Tb2Cu(SO4)2(OH)4 (P21/c): calculated and measured properties

Volume: experiment: 10.72 Å³/atom (293 K, diffraction) | calculated: r2SCAN+U 10.58 Å³/atom; DFT (r2SCAN) 10.56 Å³/atom